Computed values

formula & space group & case & lab value & functional & remark & result \\
\hline
tetragonal NbNiGe$_{2}$ & P4/nmm & (101) facet, 10.1 Å thick layer & - & PBEsol & - & E$_{vac}$ − E$_{F}$ 4.83 eV \\
Zn$_{6}$Pt$_{3}$Sr$_{2}$ & - & film with its surfaces parallel to the (10$\bar{1}$0) planes, film thickness ~13 Å, plane indexed on the ordered lattice, Ag replacing the outermost Pt atoms & - & PBEsol & - & mean nearest-neighbor separation 2.638 Å; separation of the outermost nuclei along the surface normal 12.05 Å; substituent–host NN distance in the slab 2.552 Å \\
monoclinic RhLaSr$_{2}$ & Cm & neutral interstitial Rh (Rh$_{i}$), relative to the pure elements, supercell of 36 atoms & - & PET-OMAD-S (machine-learned potential) & - & ΔE$_{f}$ -1.13 eV \\
Ti3GaO6 & R3 & - & - & optB88-vdW & - & calculated band gap 0.00 eV \\
trigonal TaWVC$_{3}$ & P3m1 & (11$\bar{2}$0) facet, 6.1 Å thick layer & - & HSE06 & doubtful: it includes the strain energy of another functional's geometry & surface energy per unit area 2.90 J/m^2 \\
(11-20)-oriented trigonal CoPbO6At surface & P312, #149 & 5.2 Å thick film & - & PBEsol & - & E$_{vac}$ − E$_{CBM}$ 5.40 eV \\
baddeleyite (ZrO$_{2}$) & - & Zr-site Ru (RuZr), 25% Ru-doped & - & PBEsol & - & net spin magnetic moment per cell 2 μ_B; maximum spin magnetic moment on a single atom 1.170 μ_B \\
monoclinic CsC$_{2}$N$_{5}$ & C2/c & (001) facet, 15.0 Å thick layer & - & optB88-vdW & - & VBM depth below vacuum 6.75 eV \\
CuGa2PSe2 & I-4m2 & - & - & HSE06 & - & modulus of rigidity (Hill average) 37.29 GPa; Young's modulus (Voigt–Reuss–Hill average) 95.44 GPa; elastic stiffness c11 133.5 GPa; elastic stiffness c12 30.12 GPa; elastic stiffness c13 54.70 GPa; elastic stiffness c33 103.9 GPa \\
monoclinic ordered In$_{0.5}$Al$_{0.5}$P$_{0.5}$As$_{0.5}$ & Cm & (010) facet, 6.1 Å thick layer & - & r2SCAN & - & calculated smallest direct gap 0.862 eV \\
trigonal RuI$_{3}$ & P$\bar{3}$1m & - & - & PBEsol+DMFT & - & maximum long-time d-shell magnetic moment in the paramagnetic phase 0.611 μ_B; largest instantaneous d-shell magnetic moment 1.474 μ_B; quasiparticle mass renormalization 1.674 \\
monoclinic MgCa$_{5}$S$_{6}$ & C2/m & - & - & r²SCAN+D4 & - & atomic volume 22.0 A^3/atom \\
orthorhombic AlCuTi & Imma & - & - & PBEsol+DMFT & - & maximum long-time d-shell magnetic moment in the paramagnetic phase 0.542 μ_B; largest instantaneous d-shell magnetic moment 1.723 μ_B \\
hexagonal GaRhU & P$\bar{6}$2m & Ga-site Pb (PbGa), 11.1% Pb-doped & - & HSEsol & - & DOS near E$_{F}$ (about ±0.4 eV) 0.490 states/eV per atom; spin polarisation in the vicinity of the Fermi level 4.68 %; net spin magnetic moment per cell 20.39 μ_B; maximum spin magnetic moment on a single atom 2.011 μ_B \\
orthorhombic B$_{5}$PAs$_{2}$Sb$_{2}$ & Imm2 & neutral Sb vacancy (VSb) (site 1 of 2), relative to the pure elements, supercell of 50 atoms & - & r2SCAN & - & ΔE$_{f}$ 4.67 eV \\
tetragonal GeS$_{2}$ & P4$_{2}$/nmc & - & a = 3.469, c = 10.975 Å (powder, Rietveld refinement) & r²SCAN+D3(BJ) & - & lattice constant a 3.476 Å; unit-cell parameter c 11.01 Å \\
monoclinic ordered KHf$_{0.5}$Zr$_{0.5}$O$_{3}$ & Cm & - & - & r2SCAN & - & E$_{form}$ -2.75 eV/atom \\
RbCuTe3 & C2/c & (001) surface, 15.4 Å film & - & LDA & doubtful: it includes the strain energy of another functional's geometry & surface energy per unit area 0.35 J/m^2 \\
hexagonal Al$_{3}$ZnMg$_{3}$ & P6$_{3}$/m & Al-site Ga (GaAl), site fraction 1/12 & - & r2SCAN & - & lattice constant a 7.965 Å; unit-cell parameter c 4.686 Å; average of the 12 shortest interatomic distances from the doping site 2.933 Å; relative variation of the volume per atom 0.074 % \\
orthorhombic CdRb$_{2}$O$_{2}$ & Pbcn & (010) facet, 9.5 Å thick layer & - & HSE06 & - & calculated band gap 1.86 eV \\
orthorhombic CuPd$_{4}$ & Fmmm & - & - & MACE-MPA-0 (machine-learned potential) & - & atomic volume 14.9 A^3/atom \\
monoclinic Nb$_{3}$S & C2 & S-site Se (SeS), site fraction 1/8 & - & HSE06 & - & DOS near E$_{F}$ (about ±0.4 eV) 0.431 states/eV per atom \\
monoclinic Al$_{8}$CuRh$_{2}$ & C2/m & (010) facet, 20.4 Å thick layer & - & r²SCAN+SOC & - & E$_{vac}$ − E$_{F}$ 4.40 eV \\
tetragonal Ga$_{4}$Cu$_{3}$La & P4/mmm & neutral Cu-on-Ga antisite defect (CuGa), supercell of 32 atoms & - & r²SCAN+rVV10+SOC & - & DOS near E$_{F}$ (about ±0.4 eV) 0.423 states/eV per atom \\